alpha-tin tungstate
functional: r2SCAN
bulk modulus: 82 GPa
expt.: bulk modulus = 73.6 GPa (synchrotron powder XRD in a diamond-anvil cell)

TaPt (P4/mmm)
functional: r2SCAN
bulk modulus: 267 GPa

CuAgZnAl (P4mm, #99)
functional: r2SCAN
bulk modulus: 116 GPa

Cu₂CoCrO₄ (P3̄m1, #164)
functional: r²SCAN+U
bulk modulus: 183 GPa

Bi₂InSe₄Cl (C2/m, #12)
functional: r²SCAN+rVV10
bulk modulus: 37 GPa

Zr5InSi3 (P63/mcm)
functional: r2SCAN
bulk modulus: 125 GPa

Sr₂Ag₄GaAl₃ (P4̄m2, #115)
functional: r2SCAN
bulk modulus: 62 GPa

apatite-type Ba₂La₃Si₃O₁₂F
functional: r2SCAN
bulk modulus: 108 GPa